Within DFT (PBE), K3S2O [P3] (+1.6% biaxial strain in the (0001) plane, other dimensions held) is found to have a CBM effective mass of 0.48 m₀.

Cr<sub>3</sub>MoO<sub>8</sub> [Cmmm] (under an applied pressure of 1.5 GPa) was studied in DFT (PBE), where its lattice parameter along the a axis equals 6.370 Å, its b-axis length equals 6.477 Å, its unit cell dimension c equals 5.915 Å, its ρ equals 5.171 g/cm³, its average nearest-neighbor distance equals 1.927 Å and its shortest O–neighbor distance in the first coordination shell equals 1.912 Å.

Within PBE+D3(BJ), Cl<sub>8</sub>HfZr [P2] (+3% biaxial strain in (001), no Poisson relaxation) is found to have an E<sub>strained</sub> − E<sub>unstrained</sub> of 3.781 meV atom⁻¹ and a mean biaxial stress (tension positive) of 0.839 GPa.

body-centered cubic gold was studied in AM05 (remark: doubtful), where its DOS within ~0.2 eV of E<sub>F</sub> equals 0.280 states/eV per atom.

Experiment gives MnSb2Sr (orthorhombic Pnma) at ambient pressure an ordered moment of 4 μB (single crystal, for Mn, 80 K, single-crystal neutron diffraction). MnSb<sub>2</sub>Sr [I-4m2] (under an applied pressure of 8 GPa) was studied in PBEsol0, where its largest local spin magnetic moment μ<sub>spin</sub> equals 4.190 μ_B.

Within DFT (PBEsol), CuAu-ordered AlGaN<sub>2</sub> is found to have a ρ of 4.744 g/cm³, an average nearest-neighbor distance of 1.908 Å, a lattice parameter along the a axis of 3.142 Å, a unit cell dimension c of 4.423 Å and a shortest interatomic distance involving Ga of 1.948 Å.

Within DFT (PBE), AlBN<sub>2</sub> [Cm] (-1% biaxial strain parallel to (001)) is found to have a lattice parameter along the a axis of 11.29 Å, a b-axis length of 2.649 Å, a unit cell dimension c of 4.910 Å, a ρ of 3.143 g/cm³, an average nearest-neighbor distance of 1.588 Å and a shortest Al–neighbor distance in the first coordination shell of 1.866 Å.

Within WC, Hf<sub>2</sub>NiSi<sub>4</sub>Ti [Pm] is found to have a DOS within ~0.2 eV of E<sub>F</sub> of 0.516 states/eV per atom.

antifluorite Rb2S [Fm-3m] (-3% biaxial strain in the (001) plane, other dimensions held) was studied in DFT (PBEsol), where its min. optical phonon freq. at Γ (imag. as negative) equals 95.59 cm^-1.

Ge<sub>3</sub>MoSi<sub>5</sub>W<sub>3</sub> [P4mm] was studied in WC, where its DOS within ~0.4 eV of E<sub>F</sub> equals 0.167 states/eV per atom.

Al<sub>2</sub>PSb [P3m1] (-1% axial strain in the [11-20] direction) was studied in DFT (PBEsol), where its V/N equals 24.5 Å3/atom.

A nanosheet of HfSeTe (+3% in-plane biaxial strain) was studied in DFT (r2SCAN) (remark: doubtful), where its conduction band minimum below the vacuum level equals 4.62 eV.